crystal & symmetry & system & experimental value & functional & remark & result \\
\hline
ReMoS$_{4}$ & - & two-dimensional crystal & - & LDA & doubtful: it includes the strain energy of another functional's geometry & enthalpy of formation -0.7 eV per atom \\
Mg$_{2}$NaRbF$_{6}$ & #123 & - & - & PBEsol & - & CBM effective mass 0.52 m_e \\
VTi$_{2}$WSi$_{4}$ & #25 & -2.25% biaxial strain in the (001) plane & - & PBE & - & largest Si–ligand distance in the first coordination shell 3.053 Å; strain along the (001) plane normal 3.000 % \\
TaMoS2Se2 & P3m1 & - & - & optB88-vdW & - & DOS at E$_{F}$ 0.492 states/eV per atom \\
InNiCoZr$_{2}$ & #65 & -0.75% biaxial strain in the (001) plane & - & PET-OMat-S (machine-learned potential) & - & atomic volume 17 Å3/atom \\
W (tungsten) & - & - & volume 15.85 Å³/atom (298 K, diffraction) & PBE & - & atomic volume 16 Å3/atom \\
MoV$_{2}$TaO$_{6}$ & #146 & - & - & LDA & - & enthalpy of formation -2.5 eV per atom \\
TlCu$_{2}$Se$_{2}$ & #139 & +2.4% biaxial strain in the (100) plane & - & PBEsol & - & D(E) averaged from about 0.2 eV below to about 0.2 eV above E$_{F}$ 0.443 states/eV per atom; elastic strain energy 4.897 meV atom⁻¹; mean in-plane stress σ$_{∥}$ (positive = tensile) 1.723 GPa \\